Computed values

Within DFT-LDA, C<sub>2</sub>H<sub>4</sub>N<sub>2</sub>Se<sub>2</sub> [No. 14] (at 0.5 GPa) is found to have a calculated lowest direct band-gap energy E<sub>dir</sub> of 1.652 eV.
In the lab, unstrained HfO2 (monoclinic, P21/c) shows a smallest direct gap of 5.61 eV (powder, 300 K, diffuse reflectance). Within DSH, cotunnite HfO2 [Pnma] (+2% uniaxial strain along [010]) is found to have a calculated lowest direct band-gap energy E<sub>dir</sub> of 5.770 eV and a median photon energy hν for optical transitions of 11.16 eV.
ordered ZnGeAs<sub>0.5</sub>PSb<sub>0.5</sub> [No. 1] (in the Zn<sub>2</sub>Sn<sub>2</sub>AsP<sub>2</sub>Sb lattice) was studied in HSE06 hybrid DFT, where its calculated lowest direct band-gap energy E<sub>dir</sub> equals 0.640 eV.
Within DD-r²SCANH, AuS<sub>2</sub>Cl [No. 20] (+1% strain applied along the [100] axis) is found to have a calculated lowest direct band-gap energy E<sub>dir</sub> of 2.045 eV and a median photon energy hν for optical transitions of 3.533 eV.
Within DFT (PBEsol), HfGeO<sub>4</sub> [No. 119] is found to have a calculated lowest direct band-gap energy E<sub>dir</sub> of 3.344 eV.
Within HSE06 hybrid DFT, ScAl<sub>6</sub>BN<sub>8</sub> [No. 156] is found to have a calculated lowest direct band-gap energy E<sub>dir</sub> of 4.341 eV and a directional harmonic mean hole mass ⟨1/m<sub>h</sub>*⟩⁻¹ of 0.877 m₀.
C<sub>7</sub>H<sub>4</sub>BrNO [No. 4] was studied in r²SCAN+D3(BJ), where its calculated lowest direct band-gap energy E<sub>dir</sub> equals 2.800 eV.
Within DFT (PBEsol), Y<sub>3</sub>TaO<sub>7</sub> [No. 63] (biaxial ε<sub>∥</sub> = -1%, (010) plane) is found to have a calculated lowest direct band-gap energy E<sub>dir</sub> of 3.433 eV.
Na<sub>2</sub>MgSiS<sub>4</sub> [No. 121] was studied in DSH, where its calculated lowest direct band-gap energy E<sub>dir</sub> equals 5.255 eV.
Ca4SeTe3 [Cmmm] was studied in DSH, where its calculated lowest direct band-gap energy E<sub>dir</sub> equals 2.618 eV.
In the lab, unstrained CdSe (α, P63mc) shows a band gap of 1.74 eV (298 K). CdSe [No. 225] (under +3.6% shear between [110] and [001]) was studied in HSE06 hybrid DFT (remark: doubtful), where its calculated lowest direct band-gap energy E<sub>dir</sub> equals 1.640 eV.
C<sub>8</sub>H<sub>8</sub>N<sub>4</sub>O<sub>2</sub> [No. 14] (at 0.5 GPa) was studied in DD-RSH-CAM, where its calculated lowest direct band-gap energy E<sub>dir</sub> equals 7.485 eV.
Within HSE06+D3(BJ), Sb<sub>3</sub>TeS<sub>2</sub> [No. 164] is found to have a calculated lowest direct band-gap energy E<sub>dir</sub> of 0.572 eV.
ordered Mg<sub>0.25</sub>Cd<sub>0.75</sub>Se<sub>0.25</sub>Te<sub>0.75</sub> [No. 160] was studied in HSE06 hybrid DFT, where its calculated lowest direct band-gap energy E<sub>dir</sub> equals 1.628 eV.
Within HSE06 hybrid DFT, Rb<sub>2</sub>NaCoH<sub>6</sub> [No. 164] (under +3.6% shear between [0001] and [1-100]) is found to have a calculated lowest direct band-gap energy E<sub>dir</sub> of 4.183 eV, a median photon energy hν for optical transitions of 8.257 eV, a strain-induced change in total energy of 0.323 meV per atom and a shear stress component of 0.167 GPa.
C<sub>6</sub>H<sub>14</sub>N<sub>2</sub> [No. 14] (biaxial ε<sub>∥</sub> = +1.5%, (001) plane) was studied in HSE06+D3, where its calculated lowest direct band-gap energy E<sub>dir</sub> equals 5.865 eV and its directional harmonic mean hole mass ⟨1/m<sub>h</sub>*⟩⁻¹ equals 2.184 m₀.